- NaCuS (P6_3/mmc, No. 194): vdW-DF-cx (remark: without LO-TO splitting) highest optical phonon frequency at Γ 286 cm⁻¹
- Ti2NbGe6 (C222, No. 21): DFT (r2SCAN) electrical resistivity at 300 K 20.3 μΩ-cm
- Li6InSn (P-6m2, No. 187): hybrid DFT (HSE06) calculated band gap E_g 0.00 eV
- MnVCo6In4 (C2/m): PBEsol+DMFT maximum PM-phase persistent d-shell moment 3.423 Bohr magnetons, largest equal-time local magnetic moment of any d shell 3.606 Bohr magnetons
- Ti2CS (R3m, No. 160): DFT (LDA) ⟨v_F⟩ 3.292 10⁵ m/s
- ZnAlBO4 (I-4, No. 82): vdW-DF-cx atomic volume 10.2 A^3/atom
- Mg3V2O8 (Cmce), +0.5% biaxial strain in the (001) plane: DD-RSH-CAM calculated min. direct gap 6.983 eV [experiment: unstrained Mg3V2O8 (Cmce): optical gap = 3.85 eV (fundamental absorption boundary, optical absorption)]
- CoAl2 (Fm-3m, No. 225): vdW-DF-C09 second-order elastic constant C44 46.22 GPa, ν (Hill average) 0.316, polycrystalline longitudinal sound velocity 6.737 km s⁻¹, transverse acoustic velocity v_T in polycrystalline form 3.496 km s⁻¹, Debye temperature from elastic wave velocities 473.3 K
- beta-molybdenum monoboride, biaxial ε_∥ = +1%, (010) plane: hybrid DFT (HSE06) lowest zone-center optical phonon frequency (negative if imaginary) 200.1 cm⁻¹
- TaNb3 (Cmcm, No. 63): MACE-MPA-0 (machine-learned potential) ΔE_f 0.00 eV atom⁻¹
- lutetium orthoarsenate (P4/nbm, No. 125): ωB97X calculated min. direct gap 10.56 eV
- Ba3CaRu2O9 (P-3m1, No. 164): DFT (r2SCAN) ΔE_f -2.29 eV atom⁻¹
- GaAl2NP2 (P3m1, No. 156): DFT (r2SCAN) conduction-band effective mass 0.22 m0
- PtRhCuAl3 (Pmm2, No. 25), lattice parameters set to PtAgCuAl3 values: r2SCAN-L density of states within about 0.2 eV of the Fermi energy 0.479 states/eV per atom
- IrPtSn4 (P4/mmm, No. 123), biaxial ε_∥ = +1.6%, (001) plane: DFT (LDA) atomic volume 21.5 A^3/atom
- Na7LiO4 (P-43m): DFT (LDA) (remark: doubtful) harmonic average of the effective mass of holes over crystal directions 5.056 m0
- GaAl2N3 (Immm, No. 71), at 2 GPa: hybrid DFT (HSE06) calculated band gap E_g 4.19 eV [experiment: GaAl2N3 (alloy, P63mc): band gap = 4.87 eV (film, optical transmittance and reflectance)]
- C15 ZrCr2 (Fd-3m): DFT (r2SCAN) atomic volume 15.0 A^3/atom [experiment: volume = 15.65 Å³/atom (diffraction)]
- Ti4TaRh3 (P4/mmm, No. 123): DFT-PBEsol atomic volume 15.0 A^3/atom
- SrPbTi2O6 (Pmm2, No. 25): DFT-PBEsol (remark: without LO-TO splitting) highest optical phonon frequency at Γ 719 cm⁻¹
- Mg4Cd2Te3S3 (P1, No. 1): DFT-PBEsol lowest zone-center optical phonon frequency (negative if imaginary) 37.17 cm⁻¹, average ε_∞ 5.761, long-wavelength refractive index n_∞ averaged over polarisation directions 2.400
- Au2SnSb (R-3m, No. 166), biaxial ε_∥ = -0.75%, (11-20) plane: DFT (r2SCAN) density of states within about 0.2 eV of the Fermi energy 0.447 states/eV per atom, ⟨v_F⟩ 10.46 10⁵ m/s, strain-induced change in total energy 0.785 meV atom⁻¹, direction-averaged in-plane stress σ_ip (positive for tension) -0.800 GPa
- Eu2O2Se (P-3m1), -1% uniaxial strain along [11-20]: DFT-PBEsol lattice parameter a 3.870 Å, unit-cell edge length c 6.951 Å, density 7.697 g/cm^3, mean distance to the closest neighbouring atom 2.436 Å, shortest Eu nearest-neighbour distance 2.293 Å, maximum distance from Eu to its first-shell neighbors 2.328 Å [experiment: unstrained Eu2O2Se (P-3m1): a = 3.902 Å (single crystal, 100 K, single-crystal X-ray diffraction)]
- Ti2AgB2 (Cmmm): rev-vdW-DF2 density of states within about 0.2 eV of the Fermi energy 0.522 states/eV per atom